Computed values

With DFT (PBEsol), we obtain for Ti3VO8 [Cm] a shortest V nearest-neighbour distance of 1.790 angstrom and a longest V–neighbour distance in the first coordination sphere of 2.096 angstrom.

With DFT (PBE), we obtain for Pb4Ti2Sb2O13 [Imm2] (+1.5% biaxial strain in the (100) plane) a calculated minimum vertical band gap of 1.918 eV.

Calculations on NbTa₂HfC₄ [#139] ((110)-plane biaxial strain: +2.25%, cell clamped out of plane) with DFT (PBEsol) yield a calculated electronic band gap of 0.00 eV.

Calculations on NiWO4 [P2/c] (-3% biaxial strain in the (100) plane) with DFT (PBEsol) yield an average volume per atom of 10.2 Å³ per atom. Experimentally, unstrained NiWO4 (P2/c) has a volume of 10.65 Å³/atom (diffraction).

Calculations on GaIn₂AlO₆ [#146] with DFT (r2SCAN) (remark: doubtful) yield a hole eff. mass (directional harmonic avg.) of 1.900 m_e.

With DFT (r2SCAN), we obtain for α-SnCN₂H₅I₃ [#38] (uniaxial strain ∥ [010]: +3%) a hole eff. mass (directional harmonic avg.) of 0.115 m_e, an E(ε) − E(0) of -0.002 meV/atom and a σ_uniaxial (tensile > 0) of -0.001 GPa.

Calculations on lanthanum oxytelluride (La₂O₂Te) [#139] ((001)-plane biaxial strain: +2%, cell clamped out of plane) with hybrid DFT (HSE06) yield a calculated electronic band gap of 2.76 eV.

Calculations on Mo3AlC2 [P63/mmc] with DFT (r2SCAN) yield a N(E) within ~0.4 eV of EF of 0.710 states/eV per atom.

Calculations on NbZr2O6 [P-3m1] with DFT-LDA yield a N(E) within ~0.2 eV of EF of 0.668 states/eV per atom.

Calculations on ordered Si₂.₅Ge₀.₅N₄ [#6] (under biaxial strain of +1.5% in the (001) plane) with GFN1-xTB (tight binding) yield an average volume per atom of 11.8 Å³ per atom.

Calculations on HfSi₄C₃Ge₂ [#160] with rev-vdW-DF2 yield a formation enthalpy of 0.04 eV per atom.

With rev-vdW-DF2, we obtain for skippenite (Bi₂Se₂Te) [#166] a formation enthalpy of -0.30 eV per atom. As measured, it has a formation enthalpy of -128 kJ/mol.

With DFT (PBE), we obtain for CoEr₄As [#124] a formation enthalpy of -0.51 eV per atom.

With DFT (PBEsol), we obtain for YAlO3 [Imma] (+0.75% uniaxial strain along [001]) a lattice parameter along the a axis of 5.186 angstrom, a unit-cell edge length b of 7.387 angstrom, a cell parameter along the c axis of 5.277 angstrom, a crystal density of 5.385 g/cm³, an average nearest-neighbour interatomic distance of 1.959 angstrom and a shortest Y nearest-neighbour distance of 2.228 angstrom. In experiments on unstrained YAlO3 (orthorhombic perovskite, Pnma), the density is 5.35 g/cm³.

Calculations on Mg₂PBr [#160] with SevenNet-l3i5+D3(BJ) (machine-learned potential) yield an elastic stiffness coefficient c44 of 5.13 GPa.

With SevenNet-l3i5 (machine-learned potential), we obtain for GaAl₇CaBa [#3] (under biaxial strain of -2% in the (010) plane) an E(ε) − E(0) of 3.970 meV/atom and an average in-plane stress (tensile positive) of -1.409 GPa.

With DFT (PBEsol), we obtain for AlKSTe [#25] (external pressure of 4.5 GPa) a N(E) within ~0.2 eV of EF of 0.037 states/eV per atom.

With SCAN, we obtain for Pt₄S₄Se₃Te [#156] a N(E) within ~0.4 eV of EF of 0.478 states/eV per atom.

Calculations on ordered Ta₀.₅Nb₀.₅N [#156] with revTPSS yield a N(E) within ~0.4 eV of EF of 0.297 states/eV per atom.

Calculations on PbHfGe₂ [#115] with PW91 yield an average electron speed at the Fermi level of 3.904 10⁵ m/s.

With PBE+U, we obtain for NiSrBO₄ [#37] a highest spin moment of any atom of 2.060 μB.

Calculations on Tl₃I₂Br [#187] with PET-OMAD-S (machine-learned potential) yield an average volume per atom of 38.7 Å³ per atom.

Calculations on PbHfO3 [I4/m] (+3% biaxial strain in the (001) plane) with DFT (PBEsol) yield an electron band mass of 0.41 m_e.

Calculations on Ge3Si [P3m1] with GFN1-xTB (tight binding) (remark: without LO-TO splitting) yield an ω_max(Γ) of 323 cm-1.